Calculated properties

Pt3Bi2S2 (space group I2_13) by DFT-PBEsol -> V/N 21.3 A^3/atom; vs lab value: volume 21.25 Å³/atom (diffraction)
Na3AgO2 (space group Ibam) by DFT-r2SCAN -> E_form -1.16 eV per atom
Pd2InSe3 (space group P-3m1) by r2SCAN+rVV10 -> V/N 20.7 A^3/atom
La5Hg2 (space group C2/c), (100) surface plane by DFT-r2SCAN -> electron work function 2.84 eV